Calculated properties

formula & symmetry & system & theory & remark & result & observed \\
\hline
AgInSn2 & P-6m2 & - & LDA & - & volume 24.7 Å³ per atom & - \\
body-centered tetragonal indium & - & - & r2SCAN+SOC & - & density of states within about 0.2 eV of the Fermi level 0.430 states/eV per atom; mean Fermi velocity 15.39 10⁵ m/s; elastic constant C11 42.99 GPa; elastic constant C12 39.70 GPa; elastic constant C13 39.04 GPa; elastic constant C33 48.29 GPa & C11 45.1 GPa (bct, single crystal, 300 K), C12 39.5 GPa (single crystal, 293 K), C13 40.5 GPa (single crystal, 293 K), C33 44.4 GPa (single crystal, 293 K) \\
BiSbSeTe2 & R3m & - & optB88-vdW & - & formation energy -0.27 eV per atom & - \\
zinc-blende cadmium sulphide & F$\bar{4}$3m & - & PBEsol & - & volume 24.7 Å³ per atom & volume 24.81 Å³/atom (diffraction) \\
Ga3AlAs4 & Amm2 & at 6 GPa & PBE & without LO-TO splitting & highest zone-center phonon frequency 384 cm⁻¹ & - \\
Ir$_{2}$Pt$_{3}$PdSi$_{3}$ & Amm2 & lattice parameters set to Co$_{2}$Pt$_{3}$PdSi$_{3}$ values & PBEsol & - & mean distance to the nearest neighbour 2.395 Å; mean distance from the Ir site to its 11 nearest neighbours 2.697 Å & - \\
Fe$_{2}$CoPd & P4/mmm & (001) in-plane biaxial strain of -1.2% & PBE & - & net magnetic moment 1.90 μB per atom & - \\
BiSb3Se2Te4 & - & sheet, +1% biaxial strain in its plane & PBE+D3(BJ) & - & ionization potential 5.11 eV & - \\
Cu4AlSi & P-6m2 & - & PBEsol & - & density of states within about 0.2 eV of the Fermi level 0.276 states/eV per atom & - \\
B2 HfRu & - & - & RPBE & - & elastic constant C44 77.29 GPa; Poisson's ratio (Hill average) 0.285; longitudinal speed of sound in a polycrystal 4.837 km/s; transverse speed of sound in a polycrystal 2.652 km/s; elastic Debye temperature 339.4 K & - \\
In5PAs4 & I-4 & -3% uniaxial strain along [100] & GFN1-xTB (tight binding) & - & volume 27.6 Å³ per atom & - \\
AlVAs$_{2}$Br$_{2}$ & I$\bar{4}$m2 & (001) in-plane biaxial strain of +2% & PBEsol & doubtful & strain normal to the (001) plane -1.184 % & - \\